Computed values

| compound | symmetry | case | method | volume [Å³ per atom] | measured |
|---|---|---|---|---|---|
| As8O13 | R3m | - | r2SCAN+D4 | 15.9 | - |
| orthorhombic TaO(PO₄) | Imm2, No. 44 | - | HSE | 11.8 | TaO(PO4) (P21/c): volume = 14.08 Å³/atom (diffraction) |
| tetragonal Sr₆In₄Pb | P4/mmm, No. 123 | - | r²SCAN | 36.3 | - |
| LaTh3C8 | C2 | - | r2SCAN+rVV10 | 15.9 | - |
| cubic Ba₃PCl₃ | Pm-3m, No. 221 | - | r2SCAN+D3 | 36.9 | - |
| cubic Y₄Sn₃ | I-43d, No. 220 | - | r²SCAN | 28.7 | - |
| hexagonal Cs₂Pd₃Bi₃ | P-6m2, No. 187 | treated as non-magnetic | r2SCAN+rVV10 | 33.6 | - |
| monoclinic Si₂Cl₃F | Cm, No. 8 | - | r2SCAN+rVV10 | 24.6 | - |